Simulation summary

When rock-salt AgF (Fm-3m) (-1.2% uniaxial strain along [001]) is calculated with PET-MAD-S 1.6 (machine-learned potential), the atomic volume is 14.9 Å³/atom. In the lab, unstrained AgF (Fm-3m) shows a volume of 14.89 Å³/atom (diffraction).

When Lu4 O12 Ti3 (#148) is calculated with GGA-PBE (remark: without LO-TO splitting), the highest-frequency Γ mode without LO–TO splitting is 741 cm^-1.

When La1 Li1 P2 Pb1 (#47) ((001) biaxial strain, ε = -2.25%) is calculated with GGA-PBE, the length of lattice vector a is 3.993 angstrom, the b-axis length is 4.083 angstrom, the unit-cell edge length c is 6.589 angstrom, the mass density is 6.416 g cm⁻³, the avg. NN distance r_NN is 2.681 angstrom and the minimum distance from Pb to its nearest neighbors is 2.855 angstrom.

We ran GGA-PBEsol on Co1 Cu1 Fe1 Pd1 (#47) and found that its atomic volume is 12.1 Å³/atom.

When Co2 Pd1 Pt1 Si4 (#6) (-1% [010] uniaxial strain) is calculated with MACE-MPA-0 (machine-learned potential), the energy difference ΔE with respect to the unstrained lattice is 0.362 meV atom⁻¹ and the axial stress under uniaxial loading (tensile positive) is -0.873 GPa.

When Sn4S5Se3 (P3m1) is calculated with PBEsol0, the calculated VBM–CBM gap is 1.59 eV. In the lab, SnS1.25Se0.75 (alloy, P-3m1) shows an optical gap of 1.71 eV (300 K, piezoreflectance).

We ran DFT-LDA on a nanosheet of Br2 Co1 Rh1 S2 (remark: doubtful) and found that its work function is 5.89 eV.

We ran Tersoff (force field) on 2H-SiC (P63mc) (started as wurtzite) and found that its ΔE relative to P63mc (form 1) is 0.00 meV atom⁻¹.

When As2 Na2 Ni1 (#63) is calculated with PW91, the density of states N(E) averaged over approximately E_F ± 0.2 eV is 0.238 states/eV per atom.

We ran GGA-PBEsol on KBiHf2O6 (I-42m) and found that its frequency of the lowest Γ-point optical mode (negative values denote imaginary frequencies) is -147.1 cm^-1, its average high-frequency dielectric constant is 5.868, its zero-frequency electronic refractive index (directional average) is 2.422 and its optical birefringence (extraordinary minus ordinary) is 0.021.

When Al3 Nb3 Ru2 (#25) is calculated with GGA-PBEsol, the density of states N(E) averaged over approximately E_F ± 0.2 eV is 0.596 states/eV per atom.

We ran MACE-MPA-0 (machine-learned potential) on FeAsO4 (iron(III) arsenate) (#63) and found that its bulk modulus B is 84 GPa.

We ran GGA-PBE on Ag1 Bi1 O2 (#166) ((0001) biaxial strain, ε = +1.5%) and found that its calculated VBM–CBM gap is 0.92 eV.

We ran PET-OMat-S+D3(BJ) (machine-learned potential) on Sb2 Se2 Te1 (#160) ((0001) biaxial strain, ε = +1%) and found that its frequency of the lowest Γ-point optical mode (negative values denote imaginary frequencies) is 50.62 cm^-1.

We ran GGA-PBE on orthorhombic NiGe (Pnma) (-0.75% uniaxial strain along [100]) and found that its density of states N(E) averaged over approximately E_F ± 0.2 eV is 0.325 states/eV per atom, its energy difference ΔE with respect to the unstrained lattice is 0.431 meV atom⁻¹ and its axial stress under uniaxial loading (tensile positive) is -1.081 GPa.

When Ba1 Ca2 O12 Sr1 Ti4 (#139) ((001) biaxial strain, ε = +3%) is calculated with GGA-PBE, the ⟨σ_∥⟩ (tension positive) is 9.013 GPa.

When Pd3Ag3Sn2 (Pmm2) is calculated with GGA-PBEsol (remark: doubtful: it includes the strain energy of another functional's geometry), the formation enthalpy is -0.18 eV atom⁻¹.

We ran PBE+D4 on Ga3 In1 S2 Se2 (#156) (under 4 GPa pressure) and found that its directional harmonic mean hole mass ⟨1/m_h*⟩⁻¹ is 0.271 m₀.

We ran PET-OMAD-S (machine-learned potential) on C2 Sc1 Tl1 Zn1 (#115) (under 15 GPa pressure) and found that its atomic volume is 14.1 Å³/atom.

When WVC2 (P3m1) is calculated with GGA-PBEsol, the atomic volume is 11.8 Å³/atom.

We ran PBE+D3(BJ) on As2 Se1 Te2 (#166) and found that its bulk modulus B is 44 GPa.

We ran SevenNet-0 (machine-learned potential) on Pb4 S5 Sn1 (#139) (under 2 GPa pressure) and found that its atomic volume is 25.7 Å³/atom.

We ran DFT-LDA on Co1 Mn1 Ni6 (#123) and found that its atomic volume is 10.3 Å³/atom.

When In2HfZrSi2 (P-3m1) is calculated with SevenNet-l3i5 (machine-learned potential), the stiffness matrix element C11 is 88.99 GPa, the stiffness matrix element C12 is 125.9 GPa, the stiffness matrix element C13 is 79.55 GPa, the stiffness matrix element C33 is 160.7 GPa and the stiffness matrix element C44 is 11.30 GPa.